DFT results

YSi3 [Pm-3m] was studied in DFT-PBEsol, where its energy of formation equals -0.31 eV per atom.
Experiment gives Mo2B (I4/mcm) a volume of 12.15 Å³/atom (diffraction). CuAl2-type dimolybdenum boride was studied in MACE-MPA-0 (machine-learned potential), where its volume equals 12.0 Å³ per atom.
B2 IrAl [Pm-3m] was studied in PET-OMat-S (machine-learned potential), where its volume equals 13.7 Å³ per atom.
Within WC, HfTiMo$_{2}$Si$_{4}$ [Pmm2] (under an applied pressure of 6 GPa) is found to have a density of states within about 0.2 eV of the Fermi level of 0.443 states/eV per atom.